First-principles data

ZnP2 [Pna21] by DFT-LDA → theoretical largest gap near E_F 1.349 eV, theoretical E_gap (HOMO-LUMO) 1.349 eV [observed: ZnP2 (P41212): band gap = 2.18 eV (single crystal, 293 K)]
HfGeO4 [P4/nbm] by r²SCAN → theoretical largest gap near E_F 4.630 eV, theoretical E_gap (HOMO-LUMO) 4.630 eV
Ca6TiO8 [Fm-3m], neutral Ti-on-Ca antisite, 30-atom cell by r²SCAN → theoretical largest gap near E_F 2.853 eV, theoretical E_gap (HOMO-LUMO) 0.000 eV
thortveitite-type In₂Ge₂O₇ by DD-PBE0 → theoretical largest gap near E_F 4.920 eV, theoretical E_gap (HOMO-LUMO) 4.920 eV [observed: band gap = 4.43 eV]
tin oxide Sn₂O₃, sheet by r²SCAN → theoretical largest gap near E_F 2.396 eV, theoretical E_gap (HOMO-LUMO) 2.396 eV
Ag2ZnSnS4 [I-42m], Ti substituting for Sn, 1 in 4 by r²SCAN → theoretical largest gap near E_F 0.997 eV, theoretical E_gap (HOMO-LUMO) 0.997 eV
magnesium mercury sulfide MgHgS₂ [#166], Sb incorporated on the S sublattice, 1/14 substitution by HSE → theoretical largest gap near E_F 0.786 eV, theoretical E_gap (HOMO-LUMO) 0.536 eV, total magnetic moment per cell 1 μB, highest spin magnetic moment among all atomic sites 0.476 μB
strontium aluminum oxide SrAl₄O₇ [#15], In incorporated on the Sr sublattice, 1/4 substitution by HSE (remark: doubtful) → theoretical largest gap near E_F 2.317 eV [observed: SrAl4O7 (C2/c): optical gap = 5.11 eV (powder, doped with 15% Dy3+, combustion synthesis, UV absorption)]